Simulation summary

| compound | space group | system | method | remark | result | expt. |
|---|---|---|---|---|---|---|
| Zn₅Ni₃La₂ | P4̄m2 | neutral Va(Ni) center (5-fold site), 30-atom cell, μ_i = μ_i(pure element) | MS-PBEl | doubtful: it includes the strain energy of another functional's geometry | defect formation energy 0.77 eV | - |
| TlAgI₂ | I4/mcm | neutral Va(Tl) center, 32-atom host supercell | r²SCAN | - | mean outward shift of the defect site's first shell of neighbours -0.035 Å; largest shift of a host atom 0.286 Å | - |
| (010)-oriented BiSc₂SbO₈ surface | Cmmm | slab thickness = 10.4 Å | HISS | - | theoretical smallest direct gap 3.067 eV | - |
| ZrIn₂Se₃ | P2₁/m | freestanding sheet, 1 monolayer | r2SCAN+rVV10 | - | mean distance to the nearest neighbour 2.762 Å; height between the outermost atoms 10.10 Å; lattice constant a 3.859 Å; lattice constant b 7.866 Å | - |
| IrRhZnSi | F-43m | (110) surface, 4.2 Å film | r²SCAN | doubtful | density of states within about 0.2 eV of the Fermi level 0.538 states/eV per atom | - |
| Ti2InN | P63/mmc | (10-10) surface, 10.6 Å film | HISS | doubtful: it includes the strain energy of another functional's geometry | surface energy 2.39 J/m2 | - |
| Ga2Te5 | I4/m | (101) surface, 10.3 Å film | N12-SX | - | theoretical smallest direct gap 1.682 eV | Ga2Te5 (I4/m): smallest direct gap = 1.36 eV (film, optical absorption corrected for scattering) |
| (010)-oriented PdCs₂S₂ surface | Cmc2₁ | slab thickness = 12.5 Å | HSE03 | - | theoretical smallest direct gap 1.601 eV | - |
| (001)-oriented Y₄CTe₂ surface | C2/m | slab thickness = 14.6 Å | PBEsol | - | density of states within about 0.2 eV of the Fermi level 0.671 states/eV per atom | - |
| Pd₄SeS₃ | P1̄ | - | PET-MAD-S 1.6 (machine-learned potential) | - | transverse speed of sound in a polycrystal 2.139 km/s; elastic Debye temperature 274.6 K | - |
| chromium | Pm3̄n | Al(Cr) center (12-fold site), on 1 of 32 sublattice sites | r²SCAN | - | lattice constant a 4.517 Å; mean distance from the doped site to its 12 nearest neighbours 2.550 Å; change in volume per atom 0.549 % | - |
| Cu₃Pt₄ | R3 | Au(Pt) center (site 1 of 2), on 1 of 16 sublattice sites | PBEsol | - | density of states within about 0.4 eV of the Fermi level 0.784 states/eV per atom | - |
| In₂ScYN₄ | P4mm | - | MS0 | doubtful: it includes the strain energy of another functional's geometry | energy of formation -0.82 eV/atom | - |
| In3GaAl4As8 | Pm | - | PET-MAD-S 1.6 (machine-learned potential) | - | energy of formation -0.49 eV/atom | - |
| PtSn₂S₆ | C2/m | - | evGW0@r2SCAN | - | theoretical band gap 2.49 eV | - |
| NbI5 | P21/c | S substituting for I (site 2 of 5), 1 in 20 | HSE06+D3(BJ) | - | theoretical widest gap near the Fermi level 0.671 eV; theoretical gap between filled and empty levels 0.000 eV | undoped NbI5 (phase not stated): band gap = 1.0 eV |